Benchmark for La6BO6N3 (Cmcm)

Volume
- calculated, r²SCAN: 15.74 Å³/atom
- measured: 15.84 Å³/atom (diffraction)

Density
- calculated, r²SCAN: 6.48 g/cm³
- measured: 6.437 g/cm³ (orthorhombic, calculated from X-ray cell)